Compound, Symmetry, Case, experimental value, Method, Remark, Calculated band gap [eV]
BaLaO₆RuSr, R3, -, -, DFT (r2SCAN), not the ground state, 1.08
C, Fd-3m, "+2.4% uniaxial strain along [111], other dimensions held", "unstrained C (diamond, Fd-3m): band gap 5.47 eV (300 K)", hybrid DFT (HSE06), -, 5.29
CoGa₂Ni, P4/mmm, -, -, hybrid DFT (HSE06), -, 0.00
CdI2-type HfSe₂, -, -, band gap 1.13 eV (1T octahedral layered), CAM-B3LYP, -, 3.72
NbNiTaZn, P4mm, -, -, HISS+SOC, -, 0.00
Li2SrTiO4, I-42m, -, -, hybrid DFT (HSE06), -, 6.56
K₂O₇SrTa₂, I4/mmm, at a pressure of 6 GPa, "K2O7SrTa2 (I4/mmm) at ambient pressure: band gap 3.8 eV (powder, diffuse reflectance)", r²SCAN+SOC, -, 2.64
HgSiF6, R-3, on the lattice of HgGeF6, -, PBE0, -, 6.01
Cu₂KNaSe₂, P3̄m1, -, -, r²SCAN+D3(BJ), -, 0.65
Cl₆HfLi₂, R3̄, -3% strain applied along the [112̄0] axis, -, rVV10, -, 3.90
MgZnSn2As4, I-4, -, -, HISS, -, 1.35
Li₂MgSiTe₄, I4̄2m, +2% axial strain along [100] at fixed cross-section, -, r²SCAN+SOC, -, 1.60
Sb2Se3, C2/m, -, Sb2Se3 (Pnma): band gap 1.15 eV, HSE06+D3(BJ), -, 0.35
Cd₂Hg₂SSeTe₂, Amm2, -, -, DFT (PBEsol), -, 0.00
HfGeO4, P-421m, -, -, HISS, -, 5.63
Ba₂CaPbTe₄, P2/m, -, -, r²SCAN+rVV10, -, 2.13